KLuF4 (I41/a) by PBE → computed band gap Eg 6.57 eV
zinc-blende BP by HSE06 → computed band gap Eg 1.95 eV; vs lab value: band gap = 2.1 eV (indirect)
Ca2Fe2O5 (C2) by r2SCAN+U → computed band gap Eg 3.08 eV
CsBr2F (P4/mmm) by HSE06 → computed band gap Eg 3.08 eV
K3Ta3O6(BO3)2 (P-62m) by HSE06 → computed band gap Eg 4.25 eV; vs lab value: band gap = 4.0 eV (tungsten bronze)
Cs2S2O3·H2O (C2/m) by r2SCAN+rVV10 → computed band gap Eg 4.67 eV
Cd2SeS (I-42d) by HSE06 → computed band gap Eg 1.74 eV
TbIn4Te5 (R-3m) by r2SCAN+rVV10 (remark: 4f levels left out) → computed band gap Eg 0.00 eV
DyInS3 (R32) by HSE06 (remark: 4f levels left out) → computed band gap Eg 2.23 eV
CaSiN2 (I-42d) by HSE06 → computed band gap Eg 5.41 eV; vs lab value: CaSiN2 (Pbca): optical gap = 4.5 eV (at an unstated temperature, by diffuse reflectance)
BaSr2PbF8 (I4/mmm) by r2SCAN0 → computed band gap Eg 7.76 eV
CsRbMgBr2Cl2 (Pnma) by r2SCAN → computed band gap Eg 5.32 eV
RbCuC2 (P4_2/mmc) by HSE06 → computed band gap Eg 3.09 eV
PbCdF6 (R-3) by r2SCAN → computed band gap Eg 3.07 eV
Ra2PaTiO6 (Fm-3m) by r2SCAN → computed band gap Eg 0.55 eV
Na2Be4SiAs2 (I4/mmm) by HSEsol → computed band gap Eg 0.25 eV
ReMn6Ir6 (Immm) by r2SCAN → computed band gap Eg 0.00 eV
Ca3SiN3 (R-3) by HSE06 → computed band gap Eg 1.11 eV
Hf3GeO8 (P-43m) by HSE06 → computed band gap Eg 6.11 eV
barylite-1O (BaBe2Si2O7) by HSE06 → computed band gap Eg 7.64 eV
Ba2AuN (P6_3/mmc) by HSE06 → computed band gap Eg 1.15 eV
CsAuTe (Pmma) by HSE06 with spin-orbit coupling → computed band gap Eg 1.65 eV
Zn2WTe2Cl4 (R3m) by HSE06 → computed band gap Eg 1.49 eV
Cr2O4(OH)·H2O (P1) by r2SCAN → computed band gap Eg 1.11 eV